Simulation summary

At the SevenNet-l3i5 (machine-learned potential) level, NiAs-type CrTe (P63/mmc) shows a volume of 23.3 Å³/atom. Measurements on it find a volume of 21.31 Å³/atom (diffraction).